Formula & Space group & Case & Method & Remark & Result & experiment \\
\hline
TlCuF4 & I4/mcm, tetragonal & - & r2SCAN & - & site magnetic moment (max.) 1.11 μB; saturation magnetic polarisation Js 0.00 T; ferromagnetic stabilization energy relative to the lowest competing magnetic order -169 meV per magnetic atom & - \\
ZrF4 & I4/mmm, tetragonal & - & r2SCAN & - & crystallographic density Dx 4.10 g/cm³; cohesive energy Ec 5.76 eV atom⁻¹ & ZrF4 (C2/c): density = 4.6 g/cm³ (289 K), cohesive energy = 5.85 eV per atom (heats of formation) \\
LaMn2AsF4 & R3m, rhombohedral & - & r2SCAN+U & the magnetic order is undecided & net magnetic moment μ 1.21 μB per atom & - \\
U5Si2B4 & Immm & - & r2SCAN & - & atomic volume 14.6 Å^3/atom & - \\
Co(OH)F & Pmn2_1, orthorhombic & - & r2SCAN+rVV10 & - & crystallographic density Dx 4.46 g/cm³; formation energy with respect to competing phases 0 meV atom⁻¹ & - \\
CdCrF6 & R-3 & bands: r2scan & constrained RPA (on r2SCAN's bands without spin) & - & on-site Coulomb repulsion U in the frontier d bands from constrained RPA 5.7 eV; Hund's exchange JH of the frontier d bands from constrained RPA 0.49 eV; correlation strength U/W of the frontier d bands from constrained RPA 22.83; ion-to-ion electron-transfer cost over the orbitals' spread due to hopping 20.38 & - \\
SrSi2 & P6_3/mmc, hexagonal & - & r2SCAN & - & formation energy -0.38 eV atom⁻¹ & SrSi2 (I41/amd): formation enthalpy = -120.9 kJ/mol (298 K, Knudsen effusion mass spectrometry and weight loss) \\
Ba2TaO3N & Cmcm, orthorhombic & treated as non-magnetic & PBE & - & formation energy -2.48 eV atom⁻¹ & - \\
ThIr2Be2 & I4/mmm, tetragonal & treated as non-magnetic & r2SCAN & - & atomic volume 15.6 Å^3/atom & - \\
ZrCu & P4/nmm, tetragonal & - & r2SCAN & - & crystallographic density Dx 7.42 g/cm³; formation energy with respect to competing phases 40 meV atom⁻¹; cohesive energy Ec 4.92 eV atom⁻¹; N(EF) 0.59 per eV per atom & ZrCu (amorphous): density = 7.404 g/cm³ \\
Rb3Mn2F9 & C2, monoclinic & - & r2SCAN+U & - & crystallographic density Dx 4.11 g/cm³; formation energy with respect to competing phases 36 meV atom⁻¹ & - \\
Be2BrF3 & P2_1, monoclinic & - & HSE06 & - & calculated smallest valence-to-conduction band separation at the same k-point 7.08 eV & - \\
Mn2SiO4 & Pc, monoclinic & - & r2SCAN & - & formation energy with respect to competing phases 36 meV atom⁻¹ & - \\
Ti3Nb2WAl2 & R3m, rhombohedral & - & r2SCAN & - & crystallographic density Dx 7.11 g/cm³; formation energy with respect to competing phases 72 meV atom⁻¹; cohesive energy Ec 5.49 eV atom⁻¹; N(EF) 0.85 per eV per atom & - \\
La2MgBe2Si2O10 & P2_1/c, monoclinic & - & DD-r2SCANH with spin-orbit coupling & - & calculated bandgap energy 8.06 eV & - \\
BaY2NiO5 & Immm & - & r2SCAN & - & atomic volume 13.6 Å^3/atom & volume = 13.65 Å³/atom (diffraction) \\
α-AgVO3 & - & - & HSE06 & - & calculated smallest valence-to-conduction band separation at the same k-point 3.36 eV & - \\
LiV3O4 & I4/mmm, tetragonal & - & r2SCAN+U & the magnetic order is undecided & site magnetic moment (max.) 1.97 μB; saturation magnetic polarisation Js 0.00 T; abs((N_↑ − N_↓)/(N_↑ + N_↓)) at EF 0.0 %; ferromagnetic stabilization energy relative to the lowest competing magnetic order -196 meV per magnetic atom & - \\
CsAg2I2Cl & P4/mmm, tetragonal & - & r2SCAN+rVV10 & - & formation energy -0.86 eV atom⁻¹ & - \\
C5H11N & P21/c & - & r2SCAN+rVV10 & - & atomic volume 7.5 Å^3/atom & volume = 8.03 Å³/atom (150 K, diffraction) \\
Li2TlSbF6 & R3, rhombohedral & - & rev-vdW-DF2 & - & net magnetic moment μ 0.00 μB per atom & - \\
Na2(N3)I & P2_1/c, monoclinic & - & r2SCAN+rVV10 & - & crystallographic density Dx 2.96 g/cm³; formation energy with respect to competing phases 28 meV atom⁻¹; cohesive energy Ec 3.60 eV atom⁻¹ & - \\
ZrSiS4 & I-42m, tetragonal & - & HSE06 & - & calculated smallest valence-to-conduction band separation at the same k-point 2.09 eV & - \\
Pb2YSbO6 & Fm-3m, cubic & - & r2SCAN & - & net magnetic moment μ 0.00 μB per atom & - \\
KV2S4 & P2/m, monoclinic & - & r2SCAN+rVV10 & - & formation energy -1.24 eV atom⁻¹ & - \\
Mg3V2O5 & P21/m & - & r2SCAN & - & atomic volume 9.5 Å^3/atom & - \\
Li4Fe5(PO4)6 & P-1 & element: Li & r2SCAN & - & avg. E_bind of Li in the lattice 4.50 eV atom⁻¹; average voltage for complete lithium deintercalation 4.50 V; relative volume increase over the lattice with all lithium extracted 5.7 %; energy above competing phases after complete Li removal 88 meV atom⁻¹; average voltage for full Li extraction 4.50 V & - \\
LiSc2NiSi2 & P-62m, hexagonal & - & r2SCAN & the magnetic order is undecided & net magnetic moment μ 0.07 μB per atom & - \\
CsNa2MnS4 & I-42m, tetragonal & - & PBE & - & formation energy -0.86 eV atom⁻¹ & - \\
CrSCl & Pmmn, orthorhombic & - & r2SCAN+rVV10 & - & atomic volume 19.9 Å^3/atom & - \\
Ra2SrTeO6 & I4/m, tetragonal & - & PBEsol & - & net magnetic moment μ 0.00 μB per atom & - \\
TiRuO4 & I41md & - & r2SCAN & - & crystallographic density Dx 5.59 g/cm³; formation energy with respect to competing phases 44 meV atom⁻¹; cohesive energy Ec 5.94 eV atom⁻¹; N(EF) 0.08 per eV per atom & - \\